DFT results

According to GGA-PBEsol, wakefieldite (yttrium orthovanadate) (+1.5% [001] uniaxial strain) (remark: without LO-TO splitting) has a highest-frequency Γ mode without LO–TO splitting of 894 1/cm. Experiment gives unstrained YVO4 (I41/amd) a highest zone-centre phonon of 890 cm⁻¹ (spontaneous Raman). At the r2SCAN+D3(BJ) level, monoclinic Ti₂HgCl₄ in C2/m (pressurized to 1 GPa) (remark: without LO-TO splitting) shows a highest-frequency Γ mode without LO–TO splitting of 405 1/cm. According to r²SCAN, trigonal In₂GaN₃ in P-3m1 (-1.5% [0001] uniaxial strain) (remark: without LO-TO splitting) has a highest-frequency Γ mode without LO–TO splitting of 593 1/cm. According to HSE, HgZn4Te5 in R3m (at 0.5 GPa) (remark: without LO-TO splitting) has a highest-frequency Γ mode without LO–TO splitting of 197 1/cm. At the r²SCAN level, monoclinic Mg₃VO₄ in P2/c (-3.6% biaxial strain in (100), no Poisson relaxation) (remark: without LO-TO splitting) shows a highest-frequency Γ mode without LO–TO splitting of 649 1/cm. At the HSE level, tetragonal FeRh₂In in P4/mmm (-4.5% [100] uniaxial strain) (remark: without LO-TO splitting) shows a highest-frequency Γ mode without LO–TO splitting of 265 1/cm. At the r²SCAN level, tetragonal cesium tellurate (Cs₂TeO₄) in I-42m (remark: without LO-TO splitting) shows a highest-frequency Γ mode without LO–TO splitting of 789 1/cm. According to rVV10, VNIBr3 in P-1 (on the lattice of VNICl3) (remark: without LO-TO splitting) has a highest-frequency Γ mode without LO–TO splitting of 1015 1/cm.